germanane (GeH) in #164, on the lattice of SiH | r2SCAN+rVV10 | second-order elastic constant C44: 10.77 GPa
AlTaW2Mo4 in #166 | PET-OMat-S (machine-learned potential) | second-order elastic constant C44: 75.41 GPa
ordered Ga0.5Al0.5Sb in #156 | PBE | second-order elastic constant C44: 22.38 GPa | ν_VRH: 0.250 | empirically estimated Vickers hardness: 4.228 GPa | longitudinal sound speed in the polycrystalline material: 4.243 km s⁻¹ | shear sound speed (polycrystalline): 2.450 km s⁻¹ | θD^el: 259.8 K; vs experiment: Ga0.5Al0.5Sb (alloy, F-43m): Knoop hardness = 335 kgf/mm², or 3.29 GPa (polycrystal)
bcc V | LDA | second-order elastic constant C44: 9.54 GPa | ν_VRH: 0.439 | longitudinal sound speed in the polycrystalline material: 5.998 km s⁻¹ | shear sound speed (polycrystalline): 1.981 km s⁻¹ | θD^el: 288.8 K; vs experiment: C44 = 42.6 GPa (single crystal, 300 K), Poisson's ratio = 0.365 (isotropic mean value), longitudinal speed of sound = 6000 m/s (bcc), transverse speed of sound = 2.76 km/s (293 K), Debye temperature = 383 K (A2)
Al7P6As in #160 | GFN1-xTB (tight binding) | second-order elastic constant C44: 31.95 GPa | ν_VRH: 0.275 | empirically estimated Vickers hardness: 5.506 GPa | longitudinal sound speed in the polycrystalline material: 6.877 km s⁻¹ | shear sound speed (polycrystalline): 3.832 km s⁻¹ | θD^el: 457.0 K
LaCo2Si in R-3m | PET-OMat-S (machine-learned potential) | second-order elastic constant C44: 16.68 GPa | ν_VRH: 0.323 | longitudinal sound speed in the polycrystalline material: 4.253 km s⁻¹ | shear sound speed (polycrystalline): 2.174 km s⁻¹ | θD^el: 279.7 K
Pb4SnSe5 in #139 | PET-OMAD-S (machine-learned potential) | second-order elastic constant C44: 9.74 GPa
Ca3In3CdPb in #166 | MACE-MPA-0 (machine-learned potential) | second-order elastic constant C44: 17.12 GPa | ν_VRH: 0.323 | longitudinal sound speed in the polycrystalline material: 2.799 km s⁻¹ | shear sound speed (polycrystalline): 1.431 km s⁻¹ | θD^el: 155.1 K
TiBiAl2O6 in #146 | PET-OMat-S (machine-learned potential) | second-order elastic constant C44: 69.49 GPa | ν_VRH: 0.290 | longitudinal sound speed in the polycrystalline material: 6.486 km s⁻¹ | shear sound speed (polycrystalline): 3.530 km s⁻¹ | θD^el: 533.4 K
MnHgSSe in #160 | PET-OMat-S (machine-learned potential) (remark: not the ground state) | second-order elastic constant C44: 12.02 GPa | ν_VRH: 0.374 | longitudinal sound speed in the polycrystalline material: 3.374 km s⁻¹ | shear sound speed (polycrystalline): 1.513 km s⁻¹ | θD^el: 170.8 K
Hf2Zr2N3 in #160 | PET-OMat-S (machine-learned potential) | second-order elastic constant C44: 69.94 GPa | ν_VRH: 0.290 | longitudinal sound speed in the polycrystalline material: 5.625 km s⁻¹ | shear sound speed (polycrystalline): 3.061 km s⁻¹ | θD^el: 425.6 K
GaBN2 in #156 | MACE-MPA-0 (machine-learned potential) | second-order elastic constant C44: 90.92 GPa | ν_VRH: 0.298 | empirically estimated Vickers hardness: 16.50 GPa | longitudinal sound speed in the polycrystalline material: 8.511 km s⁻¹ | shear sound speed (polycrystalline): 4.568 km s⁻¹ | θD^el: 741.0 K
K3Sb in P63/mmc | PET-OMAD-S (machine-learned potential) | second-order elastic constant C44: 4.50 GPa | ν_VRH: 0.277 | longitudinal sound speed in the polycrystalline material: 2.966 km s⁻¹ | shear sound speed (polycrystalline): 1.647 km s⁻¹ | θD^el: 157.5 K
Hg2AsBr in #160 | SevenNet-0 (machine-learned potential) | second-order elastic constant C44: 1.80 GPa
Mg3O2Se in P-3m1, on the lattice of Mg3O2S | SevenNet-0 (machine-learned potential) | second-order elastic constant C44: 83.01 GPa | ν_VRH: 0.299 | longitudinal sound speed in the polycrystalline material: 7.564 km s⁻¹ | shear sound speed (polycrystalline): 4.052 km s⁻¹ | θD^el: 585.2 K
HfZrGe2O8 in #89 | PET-OMat-S (machine-learned potential) | second-order elastic constant C44: 53.18 GPa | ν_VRH: 0.344 | longitudinal sound speed in the polycrystalline material: 6.707 km s⁻¹ | shear sound speed (polycrystalline): 3.268 km s⁻¹ | θD^el: 499.2 K
Cd5Zn3SSe7 in R3m | PET-OMat-S (machine-learned potential) | second-order elastic constant C44: 16.40 GPa
VN in #225 | LDA | second-order elastic constant C44: 142.8 GPa | ν_VRH: 0.281 | longitudinal sound speed in the polycrystalline material: 9.757 km s⁻¹ | shear sound speed (polycrystalline): 5.389 km s⁻¹ | θD^el: 883.5 K; vs experiment: Debye temperature = 527 K (NaCl type, 298 K, diffraction, X-ray Debye-Waller factors); VN (Fm-3m): C44 = 133 GPa (film, line-focus acoustic microscopy), Poisson's ratio = 0.256 (film, VRH average of measured elastic constants)
MgCd5Se3Te3 in #156 | PET-OMAD-S (machine-learned potential) | second-order elastic constant C44: 10.97 GPa
InBNP in #156 | r2SCAN | second-order elastic constant C44: 52.54 GPa | ν_VRH: 0.256 | longitudinal sound speed in the polycrystalline material: 6.928 km s⁻¹ | shear sound speed (polycrystalline): 3.970 km s⁻¹ | θD^el: 546.3 K
Tl2Ga2SSe3 in P3m1 | PBE+D3(BJ) | second-order elastic constant C44: 8.53 GPa
2H-AlP | MACE-MPA-0 (machine-learned potential) | second-order elastic constant C44: 36.48 GPa | ν_VRH: 0.297 | empirically estimated Vickers hardness: 6.500 GPa | longitudinal sound speed in the polycrystalline material: 8.032 km s⁻¹ | shear sound speed (polycrystalline): 4.313 km s⁻¹ | θD^el: 521.4 K; vs experiment: AlP (F-43m): Debye temperature = 687 K (300 K); AlP (zincblende, F-43m): Knoop hardness = 500 kgf/mm² (300 K)
Fe3Sn in #221, on the lattice of Fe3Ga | PBEsol | second-order elastic constant C44: 159.6 GPa | highest spin moment of any atom: 2.059 μB | ν_VRH: 0.349 | longitudinal sound speed in the polycrystalline material: 6.532 km s⁻¹ | shear sound speed (polycrystalline): 3.142 km s⁻¹ | θD^el: 461.4 K; vs experiment: unstrained Fe3Sn (P63/mmc): ordered moment = 2.27 μB (single crystal, for Fe, 2 K, SQUID saturation magnetisation per Fe)
TiCr3O6 in #146 | PET-OMat-S (machine-learned potential) | second-order elastic constant C44: 98.25 GPa | ν_VRH: 0.256 | longitudinal sound speed in the polycrystalline material: 7.543 km s⁻¹ | shear sound speed (polycrystalline): 4.322 km s⁻¹ | θD^el: 652.0 K